Computed values

In the lab, unstrained GeO2 (P42/mnm) shows a volume of 9.20 Å³/atom (diffraction).
Task: estimate the rev-vdW-DF2 result for cristobalite-type GeO2 (P41212, #92) (-1.5% biaxial strain in the (100) plane).
Answer: V/N 14.3 Å³/atom